Calculated properties

Task: estimate the r2SCAN meta-GGA result for MgZn7O8 [Cm, no. 8].
Answer: atomic volume 11.8 A^3/atom

Task: estimate the r2SCAN meta-GGA result for Fe10Co3Si11 [P3, no. 143].
Answer: atomic volume 11.0 A^3/atom

Q: What does r2SCAN meta-GGA give for EuO [Fm-3m, no. 225]?
A: The atomic volume is 16.1 A^3/atom.
Measurements on it find a volume of 17.01 Å³/atom (diffraction).

Q: What does r2SCAN meta-GGA give for Ti3MoN4 [Pm-3m, no. 221]?
A: The atomic volume is 9.6 A^3/atom.

Task: estimate the r²SCAN+rVV10 result for MgCN2 [I-42d, no. 122].
Answer: atomic volume 7.6 A^3/atom

Q: What does r²SCAN+rVV10 give for Ba2SnSbO6 [Fm-3m, no. 225]?
A: The atomic volume is 14.6 A^3/atom.

Task: estimate the HSE06 hybrid DFT result for MgIn2P12N22 [Pm, no. 6].
Answer: atomic volume 13.1 A^3/atom

Task: estimate the r²SCAN+rVV10 result for Li2MgGe2Te2Se2 [R-3m, no. 166].
Answer: atomic volume 22.7 A^3/atom

Task: estimate the r2SCAN meta-GGA result for Nb6PbSi [F4132, no. 210].
Answer: atomic volume 18.0 A^3/atom

Task: estimate the HSE06+D3 result for (S6)(As4O6) [R-3m, no. 166].
Answer: atomic volume 19.0 A^3/atom

Q: What does r²SCAN+rVV10 give for CdSnSb2 [I-42d, no. 122]?
A: The atomic volume is 34.4 A^3/atom.

Task: estimate the vdW-DF3-opt2 result for Y2AsBr2 [R-3m, no. 166].
Answer: atomic volume 27.4 A^3/atom